First-principles data

AuAgTe4 (space group P2/c, #13) was studied in DFT-HSE06, where its computed band-gap energy equals 0.2 eV. In experiments on it, the band gap is 0 eV (metallic, no gap).
beta-FeSO4 was studied in PET-OMATPES (a learned potential that was trained on r2SCAN), at its own relaxed structure and not DFT's, where its formation energy equals -1.4 eV per atom. In experiments on FeSO4 (orthorhombic), the formation enthalpy is -928 kJ/mol.
Within PBE0, kagome metal Bi5Ti3Cs is found to have an atomic volume of 31 Å^3/atom.
Within BEEF-vdW, A-type Ce2O3 is found to have a spin moment per Ce atom of 0.90 μB.
Within r2SCANh, ThOS (space group P4/nmm) (on the r2SCAN structure) is found to have a computed direct gap E_g^dir of 2.14 eV. When it is measured, the band gap is 2.22 eV (single crystal, single-crystal optical absorption).
alpha-CaSiN2 was studied in DFT-r2SCAN, where its computed direct gap E_g^dir equals 4.01 eV. When it is measured, the optical gap is 4.5 eV (at an unstated temperature, by diffuse reflectance).
Ti3O7H2 (space group C2/m, #12) was studied in DFT-r2SCAN, where its atomic volume equals 12 Å^3/atom. In experiments on it, the volume is 11.31 Å³/atom (300 K, diffraction).
Dy4GaSbS9 (space group Aea2) was studied in LAK, where its atomic volume equals 23 Å^3/atom. Experiment gives it a volume of 21.73 Å³/atom (293 K, diffraction).
Within PBE0, orthorhombic perovskite FeTbO3 (remark: of the electrons alone, at long wavelengths) is found to have a refractive index of 2.23 and a birefringence magnitude of 0.0466.
NaMgF3 (space group Pnma) was studied in OFR2, where its atomic volume equals 11 Å^3/atom. In experiments on it, the volume is 11.29 Å³/atom (diffraction).
TiOCl (space group Pmmn) was studied in DFT-r2SCAN, where its cohesive energy E_coh equals 5.55 eV per atom.
VPbO3Cl (space group Pnma, #62) was studied in HSEsol, where its formation energy equals -2.0 eV per atom.
Within RPBE, NaSb (space group P21/c) is found to have a formation energy of -0.3 eV per atom. In the lab, it shows a formation enthalpy of -66.2 kJ/mol (at 298 K).
Within r2SCAN+rVV10, scheelite-type NaIO4 (space group I41/a) is found to have a formation energy of -0.7 eV per atom. In the lab, it shows a formation enthalpy of -429.3 kJ/mol (298.15 K).
brucite MgO2H2 was studied in AM05, where its modulus of elasticity in shear (isotropic) equals 35.8 GPa, its isotropic modulus of elasticity E equals 85.1 GPa, its isotropic Poisson's ratio equals 0.187, its C11 equals 155 GPa, its C12 equals 43.7 GPa and its C13 equals 7.9 GPa. Measurements on it find a shear modulus of 33.4 GPa (Brillouin elastic constants), a C11 of 156.7 GPa (brucite, trigonal, single crystal, 300 K, Brillouin scattering), a C12 of 44.4 GPa (brucite (CdI2-type, trigonal), single crystal, 300 K, Brillouin spectroscopy) and a C13 of 12 GPa (brucite, trigonal, single crystal, 300 K, Brillouin scattering).
half-Heusler ZnLiP was studied in r2SCAN0, where its unit-cell parameter a equals 5.706 Å. Measurements on it find a = 5.779 Å (experimental value quoted from Pearson's Handbook).
B4C (space group Cm, #8) was studied in optB86b-vdW, where its longitudinal elastic wave velocity equals 14.1 km/s, its transverse acoustic velocity equals 8.84 km/s and its Debye temperature equals 1490 K. In experiments on B4C (R-3m), the longitudinal speed of sound is 14.08 km/s (ceramic, hot-pressed armor-grade), the transverse speed of sound is 8900 m/s (300 K) and the Debye temperature is 1480 K (polycrystal, from elastic constants, ultrasonic pulse-echo overlap).
Within DFT-r2SCAN, β-LiAl (space group Fd-3m) is found to have a formation energy of -0.2 eV per atom. Experimentally, it has a formation enthalpy of -48.6 kJ/mol (experimental value quoted from Barin's thermochemical tables).
rhodochrosite (MnCO3) (space group R-3c) was studied in revPBE, where its modulus of elasticity in shear (isotropic) equals 36.6 GPa, its isotropic modulus of elasticity E equals 96.0 GPa, its isotropic Poisson's ratio equals 0.313, its C11 equals 168 GPa, its C12 equals 74.9 GPa and its C13 equals 52.3 GPa. In experiments on it, the C11 is 224 GPa (Brillouin scattering), the C12 is 93 GPa (Brillouin scattering) and the C13 is 76 GPa (Brillouin scattering).
body-centered tetragonal NbO2 (space group I41/a, #88) was studied in DFT-PBEsol (remark: of the electrons alone, at long wavelengths), where its refractive index equals 3.81 and its birefringence magnitude equals 0.348.
Within optB88-vdW, vysotskite (PdS) (space group P42/m) is found to have a formation energy of -0.4 eV per atom. In experiments on it, the formation enthalpy is -75 kJ/mol, or -0.389 eV/atom.
C15 Ir2Sc (space group Fd-3m, #227) was studied in r2SCAN+rVV10, where its cohesive energy E_coh equals 7.25 eV per atom.
Within LAK, AuRbI3 (space group C2/m, #12) (on the r2SCAN+rVV10 structure) is found to have a computed band-gap energy of 0.7 eV. In experiments on AuRbI3 (C2/m), the band gap is 1.11 eV (distorted double perovskite, monoclinic, powder absorption spectroscopy).
cotunnite-type CaH2 was studied in rev-vdW-DF2, where its unit-cell parameter a equals 5.850 Å, its cell length b equals 3.539 Å and its c-axis lattice parameter equals 6.733 Å. In experiments on CaH2 (Pnma), a = 5.945, b = 3.592, c = 6.805 Å (powder X-ray diffraction, on the paper's own axes).
hcp Zr was studied in optB88-vdW, where its atomic volume equals 23 Å^3/atom. Measurements on it find a volume of 23.28 Å³/atom (diffraction).
Within BEEF-vdW, rock-salt NbC is found to have a C33 of 658 GPa, a C44 of 168 GPa and a C66 of 168 GPa. Experimentally, NbC (Fm-3m) has a C44 of 150 GPa (rock salt, single crystal).
Within vdW-DF2, beta-Ge3N4 (space group P63/m, #176) is found to have a formation energy of 0.2 eV per atom. In experiments on Ge3N4 (phase not stated), the formation enthalpy is -65.3 kJ/mol (298 K).
Within revPBE+D3, SnMnPd2 (space group Fm-3m, #225) is found to have a formation energy of -0.4 eV per atom.
Within r2SCAN with independent particles and HSE06's gap, at long wavelengths, α-Al2O3 (on the r2SCAN structure) is found to have a refractive index of 1.71 and a birefringence magnitude of 0.0101. As measured, it has a refractive index of 1.7 (sapphire, approximate) and a size of the birefringence of 0.008 (sapphire, single crystal, at 1053 nm).
Within DD-r2SCANH with spin-orbit coupling, MoNa3O4Cl (space group P4/nmm, #129) (on the r2SCAN structure) is found to have a computed direct gap E_g^dir of 8.22 eV.
CuCdSe2O6 (space group P21/c, #14) was studied in DFT-r2SCAN, where its formation energy equals -1.0 eV per atom.
PbCl2-type SnCl2 was studied in DFT (LDA), where its formation energy equals -1.2 eV per atom. Experimentally, SnCl2 (Pnma) has a formation enthalpy of -325 kJ/mol (298 K).